Calculated properties

DFT (r2SCAN) predicts that Ge3N2O3 (space group Cmc21) (remark: doubtful) has a directional harmonic mean hole mass ⟨1/m_h*⟩⁻¹ of 1.097 m_0.
Measurements on InCuSe2 (I-42d) find a volume of 24.24 Å³/atom (diffraction). DFT (PBEsol) gives InCuSe2 (space group P-4m2, tetragonal) a cell volume per atom of 24 Å³ per atom.
DFT (PBEsol) gives Ge2BiSbTe5 (space group P1, triclinic) (P1 atomic arrangement with 44% mixed pairs) a mass per unit volume of 6.682 g cm⁻³, an average nearest-neighbour interatomic distance of 2.854 Å, an a of 7.358 Å, a length of lattice vector b of 7.476 Å and a c lattice constant of 11.20 Å.
EAM (force field) gives Al3Cu4 (space group C2/m, monoclinic) (under biaxial strain of +2% in the (001) plane) a cell volume per atom of 13 Å³ per atom.
In experiments on Si3N4 (Fd-3m), the band gap is 4.8 eV (cubic spinel, powder, soft X-ray absorption and emission spectroscopy). PBE0@PBE predicts that gamma-Si3N4 has a calculated energy gap of 5.4 eV.
PBE+U gives FeCu4F7 (space group F-43m, cubic) a largest local spin magnetic moment μ_spin of 4.300 Bohr magnetons.
SevenNet-0 (machine-learned potential) gives TaYO4 (space group P-4m2, tetragonal) a lowest Γ-point phonon frequency excluding acoustic modes (imaginary reported as negative) of -133.7 cm⁻¹.
As measured, TiC (NaCl type, Fm-3m) has a formation enthalpy of -184.1 kJ/mol (298 K). MS2 predicts that TiC (space group P63mc, hexagonal) (remark: doubtful: it includes the strain energy of another functional's geometry) has a formation energy of -0.3 eV per atom.
PET-OMat-S (machine-learned potential) predicts that ScLuO3 (space group R3m, rhombohedral) (-1.5% [0001] uniaxial strain) has a lowest Γ-point phonon frequency excluding acoustic modes (imaginary reported as negative) of 118.7 cm⁻¹.
rev-vdW-DF2 predicts that PdHfS4 (space group P2/m, monoclinic) has a formation energy of -1.0 eV per atom.
DFT (PBEsol) gives alpha-Zn3P2 (under biaxial strain of -1% in the (100) plane) a strain energy per atom of 2.063 meV atom⁻¹ and a ⟨σ_∥⟩ (tension positive) of -1.559 GPa.
RPBE gives InScN2 (space group C2/m, monoclinic) ((001)-plane biaxial strain: +2%, cell clamped out of plane) a calculated lowest direct band-gap energy E_dir of 1.953 eV.
DFT (PBEsol) predicts that L21 InAu2Lu (under biaxial strain of -3% in the (001) plane) has an electronic density of states near the Fermi level (within about 0.2 eV) of 0.379 states/eV per atom and a mean magnitude of the group velocity on the Fermi surface of 8.629 10⁵ m/s.
DFT (r2SCAN) gives Al8As7Sb (space group Pm, monoclinic) (under biaxial strain of +1% in the (001) plane) a calculated energy gap of 1.6 eV.
hybrid DFT (HSE06) gives LaC3O6H3 (space group R3m, rhombohedral) a calculated lowest direct band-gap energy E_dir of 6.018 eV.
AM05 gives MgN2O6 (space group Pa-3, cubic) (in the MnN2O6 lattice) a calculated lowest direct band-gap energy E_dir of 3.784 eV.